Q: What does r2SCAN+rVV10 give for Sc₂B₃C (No. 25)?
A: The bulk modulus is 217 GPa.

When Sr2ZnWO6 (Fm-3m) is measured, the volume is 12.59 Å³/atom (diffraction).
Q: What does HSE06 give for Sr2ZnWO6 (C2/m)?
A: The volume is 12.5 Å³ per atom.

Task: estimate the r2SCAN+rVV10 result for BaSrI₄ (No. 123).
Answer: energy of formation -1.97 eV per atom

Task: estimate the r2SCANh result for Lu₃Hf₄Nb₃O₂₀ (No. 2).
Answer: calculated band gap 4.93 eV

Task: estimate the r2SCAN+U result for CsMnO₂ (No. 122).
Answer: density 4.82 g/cm³, energy above competing phases 120 meV/atom and states at Fermi level 0.32 per eV per atom

Task: estimate the r2SCAN+rVV10 result for NaLuSi₂O₄(OH)₄ (No. 4).
Answer: calculated band gap 6.12 eV

Task: estimate the a test of r2SCAN's magnetic order (no splitting calculated) result for MnSc₂CrO₆ (No. 14).
Answer: mean altermagnetic splitting in HSE06 0.000 eV

Task: estimate the r2SCANh result for Li₆NCl₃ (No. 160).
Answer: net moment 0.00 μB per atom

Task: estimate the r2SCAN+rVV10 result for Cs₂Hg₅Cl₁₂ (No. 12).
Answer: volume 29.1 Å³ per atom

Measurements on CoBr2 (P-3m1) find a band gap of 3.0 eV (film, 1 layer, scanning tunnelling spectroscopy).
Task: estimate the HSE06 result for CdI2-type CoBr₂.
Answer: calculated band gap 3.50 eV

When NaF (Fm-3m) is measured, the density is 2.808 g/cm³ (single crystal, 260 K) and the cohesive energy is 181.8 kcal/mol.
Task: estimate the r2SCAN result for rock-salt NaF (Fm-3m).
Answer: density 2.88 g/cm³, energy above competing phases -637 meV/atom and cohesive energy 3.93 eV/atom

Q: What does r2SCAN+rVV10 give for Sc(SO4)Br (C2/c) (gap: HSE06, wavelength: 589, thickness: 500)?
A: The calculated Kane energy of the transition across the least direct gap is 0.19 eV.

Task: estimate the r2SCAN result for B₄AsP₃ (No. 215).
Answer: density 3.61 g/cm³, energy above competing phases 19 meV/atom and cohesive energy 5.10 eV/atom

Q: What does PBEsol+DMFT at 600 K with J = 0.2 eV give for Cs3Ru2O8 (R-3m) (j: 0.2, double counting: following, kelvin: 600)?
A: The magnetic ions' share of the states at the poorer edge of the gap by DMFT, taken as 0 if there is no gap or a wide band sets it is 0.0 %.

Task: estimate the r2SCAN+U result for BaMnCl₅ (No. 123).
Answer: density 2.94 g/cm³ and states at Fermi level 0.212 per eV per atom

Experimentally, NaNO3 (R-3c) has a density of 2.257 g/cm³ (G0_1 type) and a cohesive energy of 1795.4 kJ/mol (enthalpy of atomisation at 298.15 K).
Task: estimate the r2SCAN result for nitratine (NaNO3) (R-3c).
Answer: density 2.32 g/cm³, energy above competing phases -249 meV/atom and cohesive energy 3.88 eV/atom

Q: What does HSE06 give for BiCuOI₂ (No. 129)?
A: The calculated least direct gap is 0.98 eV.

Task: estimate the r2SCAN result for Ca₂FeCrO₆ (No. 14).
Answer: volume 10.5 Å³ per atom

Q: What does PBE give for Cs₅BiTe (No. 6)?
A: The calculated band gap is 0.00 eV.

Task: estimate the PBE result for BaI6 (P4/mcc).
Answer: energy of formation -0.78 eV per atom

Task: estimate the r2SCAN result for Sc2CoSn6 (Cmmm).
Answer: volume 22.3 Å³ per atom

Q: What does r2SCAN give for ThMnNi₄ (No. 186)?
A: The density is 10.08 g/cm³, the energy above competing phases is 78 meV/atom, the cohesive energy is 4.92 eV/atom and the states at Fermi level is 0.62 per eV per atom.

Task: estimate the HSE06+D3 result for defect chalcopyrite HgGa2Te4 (I-4).
Answer: energy of formation -0.36 eV per atom

Q: What does r2SCAN+rVV10 give for K₂TiS₃ (No. 63)?
A: The volume is 25.9 Å³ per atom.